crystal  space group  case  experimental value  functional  result
NaY2S3  P63/mmc, #194  start: r²SCAN  -  G0W0 from r²SCAN  G0W0 quasiparticle lifetime of electrons 2 eV above the Fermi level 2.1 fs; inelastic mean free path of electrons at 2 eV from one-shot GW 1.0 nm; inelastic mean free path of electrons at 5 eV from one-shot GW 0.5 nm
Gd2Ir3Zn  R-3m, #166  -  -  Meep, on r²SCAN  ER of the wire-grid polarizer (WGP) at 248 nm 25.3 dB; wire-grid polarizer transmittance at 248 nm 46 %
magnesium fluoride (MgF2)  Pbcn, #60  (001) surface plane  -  r2SCAN meta-GGA  surface energy σ 0.90 J/m2
AgHg2GaS4  I-42m, #121  -  -  r2SCAN meta-GGA  theoretical band gap 0.53 eV
La5Ru4As4O6  I4/mmm  -  -  r2SCAN meta-GGA  crystallographic density D_x 7.16 g/cc; energy above the convex hull of competing phases 29 meV atom⁻¹; cohesive energy E_c 6.16 eV per atom; Fermi-level density of states 0.33 per eV per atom
TlLaTeSe  F-43m, #216  -  -  r²SCAN+rVV10  B_0 37 GPa
LiHfFeAs  F-43m, #216  -  -  r²SCAN+rVV10  net spin moment 0.00 μB/atom
Cu2WS4  P-42c  -  Cu2WS4 (I-42m): band gap 2.1 eV (powder, diffuse reflectance)  DD-r²SCANH with spin-orbit coupling  theoretical band gap 2.54 eV
Mo4Sb6Te17  P312, #149  -  -  r²SCAN+rVV10  crystallographic density D_x 6.54 g/cc; energy above the convex hull of competing phases 24 meV atom⁻¹; cohesive energy E_c 3.27 eV per atom
Ag2CuTaSe4  P-42m, #111  -  -  r²SCAN+rVV10 with the gap of HSE06, with independent particles  k_film(193 nm) 1.18; film refractive index at 193 nm 2.02
chalcopyrite BeSiAs2  -  bands: hse06, direction: fastest, kelvin: 300, field: 100, length: 50  -  ensemble Monte Carlo (on r²SCAN's valleys corrected by HSE06)  electron drift mobility in the field direction from Monte Carlo simulation 670 cm²/(V s)
BaGaON  Pbca, #61  temperature: 300  -  Boltzmann equation in PET-MAD, on a structure that the potential relaxed and DFT didn't  Tr(κ_L)/3 at 300 K (BTE, ML interatomic potential) 1.17 W m-1 K-1; largest eigenvalue of the κ_l tensor at 300 K (MLIP + BTE) 1.42 W m-1 K-1; lattice thermal conductivity along the least conductive direction at 300 K (BTE, machine-learned potential) 0.97 W m-1 K-1; highest-to-lowest directional ratio of lattice thermal conductivity κ_l at 300 K obtained by solving the BTE with a machine learning potential (MLP) 1.46; MLIP-BTE average κ_lat at 300 K with no isotope scattering 1.17 W m-1 K-1; average phonon broadening relative to mode frequency at 300 K from the BTE with a machine-learning force field 4.12 %